Simulation summary

With HSE, we obtain for La2O2(O2) (No. 12) a computed E_gap of 5.3 eV.

With r2SCAN+rVV10, we obtain for the (211) surface of BeSiP2 (I-42d) a γ_surf of 1.4 J/m2.

Calculations on Sr2Au6Zn3 (No. 167) with Meep, on r2SCAN yield a WGP extinction ratio at 365 nm of 14.8 dB and a WGP transmittance at 365 nm of 59 %.

With r2SCAN with independent particles and r2SCANh's gap, we obtain for beta-ZnMoO4 (gap: own, wavelength: 589, thickness: 500) a spread of the absorption onset energy E_onset between polarisations of 0.28 eV, an α at λ = 589 nm of 0.00 per μm, a theoretical maximum solar cell efficiency for a film 500 nm thick of 1.2 %, an electronic contribution to the relative permittivity at the independent-particle level of 5.69 and an Abbe coefficient of 15.9.

Calculations on MgHgSn2P4 (I-4) with r2SCAN+rVV10 yield a G-modulus of 30 GPa and a Young's modulus E of 79 GPa.

With r²SCAN, we obtain for the (21-34) Th3UN6 surface (No. 148) an IP of 3.2 eV.

Calculations on Y2AgAl3 (No. 8) with r²SCAN yield a magnetic moment per atom of 0.1 Bohr magnetons per atom.

Calculations on SrAl4O7 (No. 15) with r²SCAN yield an optical permittivity ε_opt of 2.66, a minimum optical vibrational frequency of 100 cm⁻¹, a max. Gamma-point phonon frequency (incl. LO/TO splitting) of 1016 cm⁻¹ and a Pekar factor 1/ε∞ − 1/ε_0 of 0.237.

Calculations on the (110) Ca3BN3 surface (No. 123) with r²SCAN yield an IP of 2.8 eV.

Calculations on V12Ge3Sb (No. 47) with GGA-PBEsol yield a V/N of 13 A^3/atom.

With anisotropic Eliashberg theory in r2SCAN, we obtain for Zr2Cu2Zn15 (No. 166) an anisotropic Eliashberg Tc with the r2SCAN functional (incl. SOC correction, if any) of 0.1 K.

Calculations on the (011) TaPt3 surface (No. 59) with r²SCAN yield a workfunction of 5.3 eV.

Calculations on wurtz-kesterite Li2ZnSnS4 with G0W0 from r2SCAN, before the exciton yield a computed G0W0 band gap without excitonic effects of 3.97 eV.

Calculations on Lu3AlO6 (No. 148) with r²SCAN yield a computed E_gap of 5.0 eV.

Calculations on the (103) surface of ErIrGe2 (Immm) with r²SCAN yield a γ_surf of 1.2 J/m2.

Calculations on CuAl3As2Te2 (No. 115) with HSE yield a magnetic moment per atom of 0.0 Bohr magnetons per atom.

With PBEsol, of the electrons alone, at long wavelengths, we obtain for pyrochlore La2Hf2O7 (No. 227) a real part of the refractive index of 2.169 and a n_max − n_min of 0.000.

Calculations on NiV2O4(SeO3)2 (No. 2) with r2SCAN+U yield a V/N of 12 A^3/atom.

With r2SCAN+U, harmonic, we obtain for tetragonal CuCr2O4 (No. 141) (element: Cu) a one-dimensional root-mean-square displacement of copper at 298 K from r2SCAN+U of 0.111 Å.

Calculations on LaThN2 (R-3m) with optB86b-vdW yield a ΔHf of -1.7 eV atom⁻¹.

Calculations on Cu2S (P43212) (wavelength: 530, thickness: 500, diameter: 5, bias: 0, gap: HSE06, bands: semilocal, hole mobility: 2.7) with a device simulation on DFT inputs (remark: with an input set by hand) yield a mobility μp of holes in the photodiode material of 2.7 cm²/Vs.

Calculations on Bi2WO6 (No. 41) (gap: HSE06, wavelength: 589, thickness: 500) with an independent-particle absorption spectrum with spin-orbit coupling (r2SCAN, with HSE06's shift) yield a computed absorption onset relative to the band gap with spin–orbit coupling of 0.51 eV, a refractive index at 589 nm including spin-orbit coupling of 2.47 and a birefringence at 589 nm with SOC of 0.048.

With r²SCAN, we obtain for the (111) CrB-type WB surface a workfunction of 4.8 eV.

Calculations on Ni5GeO4(BO3)2 (No. 26) with r2SCAN+U (remark: the magnetic order is undecided) yield a magnetic moment per atom of 0.1 Bohr magnetons per atom.

Calculations on Ce6ScO12 (R-3) with r²SCAN yield a computed E_gap of 0.0 eV.

With HSE06, of the electrons alone, at long wavelengths, we obtain for Sr2Ga2O5 (No. 61) a n_max − n_min of 0.007 and a real part of the refractive index of 1.787.

Calculations on the (110) TiW5 surface (No. 65) with r²SCAN yield a workfunction of 4.0 eV.

With perturbation theory (r2SCAN), we obtain for chalcopyrite CuGaS2 (I-42d) a high-frequency dielectric constant ε∞ used in the AMSET calculation of 7.4.

With phonons alone in PBEsol, with the spins held in order, at 300 K, we obtain for Fe8Co (No. 139) a phonon-limited electron MFP at 300 K of 12.0 nm and a phonon-limited electrical resistivity at 300 K of 7.15 uOhm cm.

Calculations on ZnWO4 (No. 13) with r2SCAN's bands fitted to HSE06's (with spin-orbit coupling) yield an Eg used (HSE06+SOC) of 4.52 eV.

With r²SCAN, we obtain for Zr3NbC4 (No. 166) a phonon contribution to the resistivity at T = 300 K along the best-conducting axis of 36.14 uOhm cm.

With r2SCAN+rVV10, harmonic, we obtain for zircon-type HfSiO4 (element: O) a lowest zone-centre optical mode frequency calculated with r2SCAN (negative if imaginary) of 137 cm⁻¹, a highest zone-centre mode frequency from r²SCAN, neglecting LO–TO splitting of 1033 cm⁻¹, an ω_min at cell-doubling q-points (r2SCAN, negative if imaginary) of 82 cm⁻¹, a softest unstable phonon frequency calculated with the r2SCAN functional (negative, or 0 if there is none) of 0 cm⁻¹, a r²SCAN maximum phonon frequency ω_max of 1126 cm⁻¹ and a centre of gravity of the r²SCAN vibrational density of states of 476 cm⁻¹. When HfSiO4 (I41/amd) is measured, the highest zone-centre phonon is 1022 cm⁻¹ (powder, Raman spectroscopy).